When half-Heusler MgCuSb [F-43m] is calculated with AM05 (remark: doubtful: the result may have an error that comes from the set-up or the analysis; without LO-TO splitting), the highest-frequency Γ mode without LO–TO splitting is 227 1/cm.
When Sr4MnRe2O12 [R3m] is calculated with PBE+U, the formation energy from the elements is -2.66 eV atom⁻¹.
We ran DFT (LDA) on S$_7$SeSn$_4$ [R3m] (remark: without LO-TO splitting) and found that its highest-frequency Γ mode without LO–TO splitting is 315 1/cm.
We ran rev-vdW-DF2 on BrINi [R3m] (under biaxial strain of +1% in the (0001) plane) and found that its ε$_⊥$ (normal to the (0001) plane) is -0.648 %.
We ran DFT (PBE) on cubic STO (biaxially strained by +4.5% in the (001) plane, cell otherwise fixed) (remark: without LO-TO splitting) and found that its highest-frequency Γ mode without LO–TO splitting is 462 1/cm. Experimentally, unstrained SrTiO3 (cubic perovskite, Pm-3m) has a highest zone-centre phonon of 544 cm⁻¹ (single crystal, 300 K, infrared ellipsometry).
When GaMgO$_4$Sc [R3m] (+4.5% axial strain in the [0001] direction) is calculated with DFT (PBE), the a is 3.290 angstrom, the cell parameter along the c axis is 26.44 angstrom, the density ρ is 4.079 g cm⁻³, the average nearest-neighbor distance is 2.004 angstrom, the minimum distance from Mg to its nearest neighbors is 1.989 angstrom and the distance from magnesium to the furthest atom in its first coordination sphere is 2.050 angstrom.
We ran DFT (PBEsol) on 33R-silicon carbide [R3m] and found that its calculated band-gap energy is 1.88 eV. In the lab, SiC (R3m) shows a band gap of 3.0 eV (33R, 4.2 K).
We ran DFT (r2SCAN) on GeSi$_2$Sn [P$\bar{4}$m2] and found that its a is 4.080 angstrom, its cell parameter along the c axis is 5.807 angstrom, its density ρ is 4.252 g cm⁻³ and its average nearest-neighbor distance is 2.474 angstrom.
When CaCrF$_6$In [P321] is calculated with DFT (r2SCAN), the net magnetization is 0.33 Bohr magnetons per atom.
When La$_4$O$_{12}$Ti$_3$ [R$\bar{3}$] (biaxially strained by -2.25% in the (0001) plane, cell otherwise fixed) is calculated with DFT (PBEsol), the average nearest-neighbor distance is 1.992 angstrom, the minimum distance from O to its nearest neighbors is 1.844 angstrom and the distance from oxygen to the furthest atom in its first coordination sphere is 2.045 angstrom.
We ran PET-OMat-S (machine-learned potential) on Ti2AgCu3Al2 [Pm] and found that its formation energy from the elements is -0.15 eV atom⁻¹.
We ran DFT (PBE) on Ge$_2$SiSn [R3m] (+1.6% axial strain in the [0001] direction) and found that its a is 4.161 angstrom, its cell parameter along the c axis is 20.86 angstrom, its density ρ is 4.651 g cm⁻³, its average nearest-neighbor distance is 2.502 angstrom, its minimum distance from Ge to its nearest neighbors is 2.434 angstrom and its distance from germanium to the furthest atom in its first coordination sphere is 2.716 angstrom.
When LaO$_8$Ta$_2$Y [P2] is calculated with PET-OMAD-S (machine-learned potential), the volume is 13.1 Å³ per atom.
We ran DFT (PBE) on potassium tetrafluoroscandate [I$\bar{4}$m2] (keeping the KGaF$_4$ lattice) and found that its calculated E$_g$^dir is 6.436 eV.
We ran DFT (PBE) on a 2D slab of S$_3$SeW$_2$ (biaxial in-plane strain ε = +1%) and found that its calculated band-gap energy is 1.57 eV.
When C$_2$PbSi [P6$_3$mc] is calculated with DFT (PBEsol), the calculated E$_g$^dir is 0.886 eV.
When LaSm3Cr4O12 [Pm] is calculated with PBE+U, the formation energy from the elements is -3.18 eV atom⁻¹.
When BaO$_6$PbZr$_2$ [P4/mmm] (under biaxial strain of +1% in the (001) plane) is calculated with PET-OMAD-S (machine-learned potential), the volume is 14.6 Å³ per atom.
When IrSe2 [P-3m1] (+2.4% biaxial strain in the (0001) plane) is calculated with PBE+D3(BJ), the volume is 20.0 Å³ per atom. In experiments on unstrained IrSe2 (Pnma), the volume is 19.35 Å³/atom (diffraction).
When O$_6$SnSrTi$_2$ [P4/mmm] is calculated with SevenNet-0+D3(BJ) (machine-learned potential), the formation energy from the elements is -2.79 eV atom⁻¹.
We ran HSE06@PBE on CdS$_2$Zn [I$\bar{4}$2d] and found that its calculated band-gap energy is 2.40 eV.
We ran MACE-MPA-0+D3(BJ) (machine-learned potential) on AlB$_7$N$_8$ [Cmm2] (uniaxially strained by -1.5% along [100], zero transverse strain) (remark: doubtful: it relaxed to a cell whose proportions differ from the given one's by over 8%) and found that its elastic strain energy is 4.381 meV atom⁻¹ and its σ$_{uniaxial}$ (tensile > 0) is -9.200 GPa.
When HfN$_7$Ti$_6$ [C2/m] (-2.4% axial strain in the [001] direction) is calculated with SevenNet-0 (machine-learned potential), the elastic strain energy is 4.041 meV atom⁻¹ and the σ$_{uniaxial}$ (tensile > 0) is -5.384 GPa.
When GeSiTi$_2$ [P2/m] (uniaxially strained by -3.6% along [100], zero transverse strain) is calculated with DFT (PBEsol), the density of electronic states g(E) within roughly 0.2 eV on either side of the Fermi level is 0.538 states/eV per atom, the elastic strain energy is 14.25 meV atom⁻¹ and the σ$_{uniaxial}$ (tensile > 0) is -8.638 GPa.
When GaIn$_6$P$_7$ [R3m] (under biaxial strain of -1.6% in the (0001) plane) is calculated with DFT (PBEsol), the orientationally averaged effective hole mass (harmonic average) is 0.139 m0, the elastic strain energy is 5.720 meV atom⁻¹ and the mean in-plane stress σ$_∥$ (positive = tensile) is -2.373 GPa.
We ran MACE-MPA-0 (machine-learned potential) on aluminum niobate [I4$_1$/a] and found that its B$_0$ is 178 GPa.
When cubic potassium hexabromotellurate [Fm$\bar{3}$m] is calculated with r2SCAN+rVV10, the orientationally averaged effective hole mass (harmonic average) is 1.664 m0.
When bismuth [Im$\bar{3}$m] is calculated with DFT (PBEsol), the density ρ is 11.50 g cm⁻³, the average nearest-neighbor distance is 3.397 angstrom, the a is 3.922 angstrom and the shortest Bi–X distance (X any atom) is 3.397 angstrom. Measurements on Bi (rhombohedral, R-3m) find a density of 9.8 g/cm³ (298 K).
When hcp Hf [P63/mmc] (-1% uniaxial strain along [11-20]) is calculated with DFT (PBE), the volume is 22.3 Å³ per atom. As measured, unstrained Hf (P63/mmc) has a volume of 22.38 Å³/atom (diffraction).
When Cd2SeTe [R3m] (on the lattice of Hg2SeTe) is calculated with DFT (PBEsol), the c$_{44}$ is 12.80 GPa, the ν$_{VRH}$ is 0.341, the longitudinal sound speed in the polycrystalline material is 3.308 km s⁻¹, the transverse sound velocity v$_t$ of the polycrystalline aggregate is 1.625 km s⁻¹ and the Debye temperature from elastic constants is 171.6 K.
We ran PBE+D3(BJ) on AgCl$_2$I$_2$Sb [P3m1] and found that its density of electronic states g(E) within roughly 0.2 eV on either side of the Fermi level is 0.512 states/eV per atom.
We ran SevenNet-l3i5 (machine-learned potential) on Pb2SiO4 [I4/mmm] and found that its lowest optical phonon frequency at Γ (imaginary shown as negative) is -108.6 1/cm.